{"compound": "B1 yttrium monosulphide", "system": "uniaxially strained by +1% along [110]", "method": "PET-OMat-S (machine-learned potential)", "cell volume per atom [Å³/atom]": 21.1, "experiment": "unstrained YS (Fm-3m): volume 20.65 Å³/atom (diffraction)"}
{"compound": "TiAu2In", "space_group": "Fm-3m", "method": "LDA", "cell volume per atom [Å³/atom]": 17.1, "experiment": "volume 17.38 Å³/atom (diffraction)"}
{"compound": "rorisite (CaFCl)", "system": "pressurized to 2 GPa", "method": "r2SCAN", "cell volume per atom [Å³/atom]": 16.6, "experiment": "CaFCl (P4/nmm) at ambient pressure: volume 17.23 Å³/atom (diffraction)"}
{"compound": "wurtzite AlN", "space_group": "P63mc", "system": "at 4.5 GPa", "method": "MEAM (force field)", "cell volume per atom [Å³/atom]": 10.3, "experiment": "AlN (P63mc) at ambient pressure: volume 10.43 Å³/atom (diffraction)"}
{"compound": "cuprite dicopper oxide", "system": "biaxially strained by +1% in the (001) plane", "method": "PET-OMat-S (machine-learned potential)", "cell volume per atom [Å³/atom]": 13.1, "experiment": "unstrained Cu2O (Pn-3m): volume 12.97 Å³/atom (diffraction)"}
{"compound": "calcium dicarbide-I", "system": "pressurized to 5 GPa", "method": "PBEsol", "cell volume per atom [Å³/atom]": 14.3, "experiment": "CaC2 (P-1) at ambient pressure: volume 16.32 Å³/atom (diffraction)"}
{"compound": "gold (Au)", "space_group": "Fm-3m", "method": "r2SCAN", "cell volume per atom [Å³/atom]": 17.5, "experiment": "volume 16.88 Å³/atom (293 K, diffraction)"}
{"compound": "InAl2N3 (indium aluminum nitride)", "space_group": "P3m1", "system": "biaxially strained by +3% in the (0001) plane", "method": "PBEsol", "cell volume per atom [Å³/atom]": 12.6}
{"compound": "B1 strontium monoxide", "system": "biaxially strained by +0.5% in the (111) plane", "method": "PET-MAD-S 1.6+D3(BJ) (machine-learned potential)", "cell volume per atom [Å³/atom]": 17.1, "experiment": "unstrained SrO (Fm-3m): volume 14.99 Å³/atom (diffraction)"}
{"compound": "ordered K0.5Li0.5I", "space_group": "P4/mmm", "method": "PBEsol", "cell volume per atom [Å³/atom]": 35.8}
{"compound": "niccolite (nickel monoarsenide)", "system": "biaxially strained by -1% in the (11-20) plane", "method": "PBEsol", "cell volume per atom [Å³/atom]": 13.7, "experiment": "unstrained NiAs (P63/mmc): volume 14.07 Å³/atom (diffraction)"}
{"compound": "HfSiS", "space_group": "P4/nmm", "method": "PET-OMAD-S (machine-learned potential)", "cell volume per atom [Å³/atom]": 16.2, "experiment": "volume 16.52 Å³/atom (diffraction)"}
{"compound": "3C-carborundum", "system": "uniaxially strained by +1% along [110]", "method": "LDA", "cell volume per atom [Å³/atom]": 10.1, "experiment": "unstrained SiC (F-43m): volume 10.35 Å³/atom (diffraction)"}
{"compound": "B3 aluminium arsenide", "system": "uniaxially strained by -1.2% along [110]", "method": "GFN1-xTB (tight binding)", "cell volume per atom [Å³/atom]": 21.6, "experiment": "unstrained AlAs (F-43m): volume 22.67 Å³/atom (diffraction)"}
{"compound": "chalcopyrite lithium indium ditelluride", "method": "PET-OMAD-S (machine-learned potential)", "cell volume per atom [Å³/atom]": 32.4}
{"compound": "zinc-blende cadmium(II) selenide", "space_group": "F-43m", "system": "biaxially strained by -0.8% in the (001) plane", "method": "vdW-DF-cx", "cell volume per atom [Å³/atom]": 28.5, "experiment": "unstrained CdSe (P63mc): volume 28.05 Å³/atom (diffraction)"}
{"compound": "NiPd", "space_group": "I41/amd", "method": "EAM (force field)", "cell volume per atom [Å³/atom]": 13.1}
{"compound": "berndtite (stannic sulfide)", "space_group": "P-3m1", "method": "PBE+D3(BJ)", "cell volume per atom [Å³/atom]": 22.5}
{"compound": "WC-type tantalum(IV) carbide", "method": "PBE", "cell volume per atom [Å³/atom]": 11.6, "experiment": "TaC (Fm-3m): volume 11.04 Å³/atom (diffraction)"}
{"compound": "marcasite iron disulphide", "space_group": "Pnnm", "system": "pressurized to 15 GPa", "method": "PBEsol", "cell volume per atom [Å³/atom]": 12.1, "experiment": "FeS2 (Pnnm) at ambient pressure: volume 13.61 Å³/atom (diffraction)"}
{"compound": "O3-NaRhO2", "space_group": "R-3m", "system": "biaxially strained by -4.5% in the (0001) plane", "method": "revPBE", "cell volume per atom [Å³/atom]": 10.9, "experiment": "unstrained NaRhO2 (R-3m): volume 10.75 Å³/atom (diffraction)"}
{"compound": "dimolybdenum nitride (Mo2N)", "space_group": "P42/mnm", "method": "PET-OMat-S (machine-learned potential)", "cell volume per atom [Å³/atom]": 12.5, "experiment": "Mo2N (I41/amd): volume 11.76 Å³/atom (diffraction)"}
{"compound": "zinc-blende gallium monoarsenide", "space_group": "F-43m", "method": "MS2", "cell volume per atom [Å³/atom]": 22.5, "experiment": "volume 22.59 Å³/atom (diffraction)"}
{"compound": "WMoC (tungsten molybdenum carbide)", "space_group": "R3m", "method": "r2SCAN", "cell volume per atom [Å³/atom]": 12.4}